Compound, Space group, Theory, Calculated band gap [eV], measured
silver magnesium fluoride (Ag3MgF6), No. 14, DFT-HSE06, 1.60, -
lithium triniobate, No. 14, DFT-HSE06, 4.64, "band gap = 3.76 eV (powder, diffuse reflectance)"